Simulation summary

Task: estimate the DFT (PBEsol) result for Te on the Sb site in AlSb (space group P3m1) (biaxial ε∥ = -0.75% on (0001), doping level 1/18).
Answer: unit-cell edge length a 4.317 Å, unit-cell parameter c 7.113 Å, ⟨d⟩ from the doped site to its 4 NNs 2.734 Å and relative change in volume per atom -0.556 %

Task: estimate the HSE06 hybrid DFT result for the (010) surface of Ge2BiSbTe5 (space group Cm) (9.2 Å film) (remark: doubtful: differences from other cells or methods may come from unequal k-meshes, smearings or other settings).
Answer: calculated minimum direct energy gap 0.460 eV

Task: estimate the PET-OMat-S (machine-learned potential) result for Te on the Sb site in ordered InP0.5As0.25Sb0.25 (space group P-42m) (1 out of 4).
Answer: substitution energy -0.54 eV

Q: What does DFT (PBEsol) give for a neutral Ta interstitial in Ba2TiTaO6 (space group P4/mmm) (30-atom cell, from the pure elements) (remark: doubtful)?
A: The energy of formation is 8.68 eV.

Task: estimate the r2SCAN meta-GGA result for Au5CuSn6 (space group C2/m).
Answer: DOS near EF (about ±0.4 eV) 0.364 states/eV per atom

Task: estimate the PET-OMat-S (machine-learned potential) result for Al substituting for Si (8-fold site) in Ca5Si3 (space group Fmmm) (1 in 12).
Answer: substitution energy 0.85 eV

Task: estimate the r2SCAN meta-GGA result for the (001) surface of alpha-PbF2 (space group Pnma) (7.6 Å film).
Answer: average nearest-neighbor distance 2.354 Å, geometric slab thickness excluding atomic radii 5.864 Å and shortest interatomic distance 2.267 Å

Q: What does HSE06@PBE give for the (100) surface of Ga2AlPAs2 (space group I-4m2) (4.0 Å film)?
A: The calculated Eg is 2.43 eV.

Q: What does DFT (PBE) give for the (101) surface of Bi2O2Te (space group I4/mmm) (7.6 Å film)?
A: The ionisation energy is 4.07 eV.

Task: estimate the MACE-MPA-0 (machine-learned potential) result for Sn2SiGeO8 (space group Imm2).
Answer: shear modulus (VRH average) 94.01 GPa, Young's modulus (Voigt–Reuss–Hill average) 242.3 GPa, highest Gamma-point phonon wavenumber of the calculated cell 802.3 cm^-1, νH 0.289, polycrystalline P-wave velocity 7.254 km/s and vt (polycrystal) 3.955 km/s

Q: What does DFT (PBE) give for a neutral vanadium antisite on the W site in VWGe2Si2 (space group Amm2) (supercell size: 36 atoms, reference: pure elements)?
A: The energy of formation is -0.38 eV.

Task: estimate the SevenNet-0 (machine-learned potential) result for CuMg2GaS4 (space group I-42m).
Answer: V/N 21.0 Å3/atom

Q: What does DFT (PBEsol) give for Hf3Sn3O2 (space group P-62m)?
A: The V/N is 19.4 Å3/atom.

Task: estimate the DFT-LDA result for ordered Cd0.5Zn0.5S0.5Se0.5 (space group P3m1) (biaxially strained by -1.5% in the ordered crystal's own (0001) plane).
Answer: unit-cell edge length a 3.895 Å and unit-cell parameter c 6.757 Å

Task: estimate the DFT (PBE) result for the (010) surface of GeSi3C (space group Cm) (3.5 Å film).
Answer: electron affinity (EA) 4.22 eV

Q: What does DFT (PBE) give for the (010) surface of YAl3N4 (space group Cm) (8.2 Å film)?
A: The electron affinity (EA) is 2.41 eV.

Task: estimate the HSE06@PBE result for a (001)-oriented anatase-type ZrO2 surface (8.1-Å-thick slab).
Answer: ionisation energy 7.16 eV

In the lab, bulk LuH2 (cubic fluorite, Fm-3m) shows a band gap of 0 eV (metallic, no gap).
Q: What does r2SCAN meta-GGA give for a (110)-oriented fluorite-type LuH2 surface (space group Fm-3m) (5.3-Å-thick slab)?
A: The calculated Eg is 0.00 eV.

Q: What does SevenNet-0 (machine-learned potential) give for Sr2Pt3O8 (space group R-3m)?
A: The E_f is -1.33 eV/atom.

Task: estimate the SCAN result for C on the N site (site 1 of 2) in beta-Si3N4 (1 out of 16) (remark: doubtful: it includes the strain energy of another functional's geometry).
Answer: substitution energy 3.59 eV

Q: What does r2SCAN meta-GGA give for a (11-20)-oriented slab of LiPd (≈10-Å-thick layer) (remark: doubtful)?
A: The DOS near EF (about ±0.2 eV) is 0.348 states/eV per atom.

Q: What does SevenNet-l3i5 (machine-learned potential) give for a neutral Ga antisite on the Al site in ordered In0.5Ga0.25Al0.25N (space group Pm) (supercell size: 32 atoms, reference: pure elements)?
A: The energy of formation is 1.64 eV.

Q: What does PBEsol+U give for a (010)-oriented Ti2N2O surface (space group Cmc2_1) (9.1-Å-thick slab)?
A: The ionisation energy is 4.35 eV.

Task: estimate the DFT (PBE) result for a (100)-oriented Au3In surface (space group Pmmn) (4.7-Å-thick slab) (remark: doubtful: it includes the strain energy of another functional's geometry).
Answer: surface formation energy 0.49 J m⁻²

Task: estimate the DFT-LDA result for a (11-20)-oriented ordered PbSe0.5Te0.5 surface (space group R-3m) (4.5-Å-thick slab).
Answer: surface formation energy 0.33 J m⁻²

Task: estimate the DFT (PBEsol) result for a neutral Si antisite on the C site (site 3 of 3) in GeSi3C3Sn (space group P3m1) (supercell size: 32 atoms, reference: pure elements).
Answer: energy of formation 1.42 eV

Q: What does DFT (PBEsol) give for Ta2Nb2C3 (space group R3m)?
A: The E_f is -0.62 eV/atom.

Q: What does DFT (PBEsol) give for a (100)-oriented ordered W0.5Mo1.5N surface (space group Imm2) (4.2-Å-thick slab)?
A: The surface formation energy is 2.31 J m⁻².

Task: estimate the r2SCAN meta-GGA result for Cu on the Ag site (next to 12 Ag) in LiAg7 (space group Fm-3m) (1 out of 28).
Answer: substitution energy 0.33 eV

Q: What does PBE+D3(BJ) give for ordered W0.5Mo0.5S1.5Te0.5 (space group Pmn2_1)?
A: The unit-cell edge length a is 3.240 Å, the b is 5.566 Å, the unit-cell parameter c is 12.72 Å, the volumetric mass density is 7.292 g cm⁻³, the average nearest-neighbor distance is 2.452 Å and the average layer spacing d_avg is 6.358 Å.

In the lab, InSe (layered, R3m) shows an electron affinity of 4.45 eV (few layers).
Q: What does DFT-LDA give for a 2D sheet of InSe (space group R3m) (thickness 1 layer)?
A: The electron affinity (EA) is 4.70 eV.

Q: What does r²SCAN+D3(BJ) give for a (11-20)-oriented CdIn4As4S surface (space group R3m) (6.5-Å-thick slab)?
A: The ionisation energy is 5.25 eV.